| compound | space group | system | measured | method | calculated smallest direct gap [eV] |
|---|---|---|---|---|---|
| ordered Ge₁.₅Si₁.₅N₄ | C2, monoclinic | (010) plane strained biaxially by +2% | - | HSE06@PBE | 4.073 |
| hexagonal BN | - | (0001) plane strained biaxially by +2% | BN (hexagonal (layered), P63/mmc): smallest direct gap = 6.42 eV (film, 300 K, photocurrent excitation spectroscopy) | LDA (VWN) | 3.245 |